First-principles data

HoNiGe$_2$ [Cmcm]
functional: r2SCAN meta-GGA
cell volume per atom: 17.3 Å³ per atom

BaOs$_4$Sb$_{12}$ [Im$\bar{3}$]
functional: r2SCAN meta-GGA
cell volume per atom: 24.4 Å³ per atom

AuGa [Pnma]
functional: GGA-PBEsol
cell volume per atom: 17.4 Å³ per atom
expt.: volume 17.14 Å³/atom (diffraction)

ordered MgSe$_{0.2}$S$_{0.8}$ [I4/mmm]
functional: r2SCANh
cell volume per atom: 18.1 Å³ per atom

BaBeF4 [Pnma]
functional: r2SCAN meta-GGA
cell volume per atom: 13.7 Å³ per atom
expt.: volume 13.86 Å³/atom (diffraction)

ScNbGe [P4/nmm]
functional: r2SCAN meta-GGA
cell volume per atom: 19.0 Å³ per atom

YAlN$_2$ [Pna2$_1$]
functional: r2SCAN meta-GGA
cell volume per atom: 13.7 Å³ per atom

Ca6HfO8 [Fm-3m]
functional: HSE06 hybrid DFT
cell volume per atom: 14.5 Å³ per atom